At the r2SCAN level, BeZnGe2Sb4 (space group I-4) shows a directional harmonic mean hole mass ⟨1/m_h*⟩⁻¹ of 0.100 m_0.
At the r2SCAN level, scheelite LuNbO4 (space group I41/a) (+1% biaxial strain in the (001) plane) shows an a-axis length of 5.186 Å, a length of lattice vector c of 10.75 Å, a density of 7.626 g/cc, a ⟨d_NN⟩ of 1.952 Å, a shortest Lu–X distance (X in the first shell) of 2.313 Å and a maximum first-shell bond length around lutetium of 2.337 Å.
At the HSEsol level, SrAgGa (space group Imm2) shows a calculated band-gap energy of 0.00 eV.
According to PBEsol, ordered Cd0.5Hg0.5S (space group P3m1) (-1.2% equibiaxial strain in (0001)) has a strain energy of 2.339 meV/atom and a mean biaxial stress (tension positive) of -1.157 GPa.
At the r2SCAN level, Sc2O3 (space group C2/m) (in the unit cell of Ga2O3) (remark: doubtful: a control may not isolate what it is meant to, or may not be quite as described) shows a lowest ω_opt(Γ) (< 0 if imaginary) of 138.7 1/cm and a mean electronic dielectric constant ε_∞ of 4.472. In experiments on unstrained Sc2O3 (Ia-3), the electronic permittivity is 4 (square of refractive index).
At the r2SCAN+D4 level, InAsS4 (space group I-4) shows a directional harmonic mean hole mass ⟨1/m_h*⟩⁻¹ of 0.920 m_0.
At the LDA level, BaAgSO (space group Pmmm) shows a density of states within about 0.4 eV of the Fermi energy of 0.399 states/eV per atom and a maximum phonon frequency at Γ (simulation cell) of 430.0 1/cm.
According to HSEsol+SOC, Ta3In (space group Cmmm) has a density of states within about 0.2 eV of the Fermi energy of 0.678 states/eV per atom and an average Fermi velocity of 4.617 10⁵ m/s.
At the r2SCAN level, Fe6Sn3SiGe2 (space group Immm) shows an aggregate compressional wave velocity V_P of 4.885 km s⁻¹, a polycrystalline shear wave velocity of 1.731 km s⁻¹ and a Θ_D (elastic) of 248.6 K.
According to MS-PBEl, Cu2Ga (space group P-3m1) has an atomic volume of 12.6 Å³ per atom.
At the PET-OMat-S (machine-learned potential) level, MgCd2Zn2Te5 (space group R3m) shows an elastic stiffness coefficient c44 of 13.30 GPa, a Poisson's ratio (Voigt–Reuss–Hill average) of 0.319, an aggregate compressional wave velocity V_P of 3.332 km s⁻¹, a polycrystalline shear wave velocity of 1.717 km s⁻¹ and a Θ_D (elastic) of 178.0 K.
At the HSE06 level, K3YLu2Te6 (space group C2/m) shows a bulk elastic modulus of 30 GPa.
At the PBEsol level, LaAgSeS (space group P3m1) shows a m_e* of 0.39 m_0.
According to MACE-MPA-0 (machine-learned potential), ordered Ga0.5Al1.5NP (space group P3m1) has a lowest ω_opt(Γ) (< 0 if imaginary) of 82.38 1/cm.
According to HSE03, PbTe (space group P63/mmc) has a calculated band-gap energy of 0.31 eV. Experimentally, PbTe (Fm-3m) has a band gap of 0.31 eV (direct).
According to PBEsol, Mn3Sn (space group P4mm) has a density of states within about 0.4 eV of the Fermi energy of 0.908 states/eV per atom and a largest atomic spin magnetic moment of 2.717 μ_B. Measurements on Mn3Sn (P63/mmc) find an ordered moment of 2.54 μB (single crystal, for Mn, single-crystal neutron diffraction at 300 K).
At the PET-OMAD-S+D3(BJ) (machine-learned potential) level, InVO4 (space group Cmcm) shows an atomic volume of 13.3 Å³ per atom. Experiment gives it a volume of 13.53 Å³/atom (diffraction).
At the PBEsol level, Y6ZnGeN8 (space group P-42m) shows a bulk elastic modulus of 120 GPa.
According to r2SCAN+rVV10, YAlO2S (space group P4mm) has an atomic volume of 14.5 Å³ per atom.
At the rev-vdW-DF2 level, Sr2MgPbS4 (space group P2/m) (remark: doubtful: it includes the strain energy of another functional's geometry) shows an E_f of -1.66 eV per atom.
At the HSE06 level, ordered Pb2HgSe2Te0.5S0.5 (space group Cm) shows an atomic volume of 34.3 Å³ per atom.
At the HISS level, spinel Mg2GeO4 (under uniaxial strain of +1.5% in the [001] direction) shows a calculated band-gap energy of 6.55 eV. In experiments on Mg2GeO4 (spinel, Fd-3m), the optical gap is 5.1 eV (film, spectroscopic ellipsometry).
According to BEEF-vdW, Mo5Pt3 (space group Cmmm) (in the unit cell of Nb5Pt3) has a density of states within about 0.2 eV of the Fermi energy of 1.116 states/eV per atom.
At the optB88-vdW level, CrMn2Ni (space group P4/mmm) (+1.5% uniaxial strain along [100], other dimensions held) (remark: doubtful) shows a density of states within about 0.2 eV of the Fermi energy of 0.945 states/eV per atom, an average Fermi velocity of 2.261 10⁵ m/s, a spin polarisation near the Fermi level of -20.07 % and a largest atomic spin magnetic moment of 3.150 μ_B.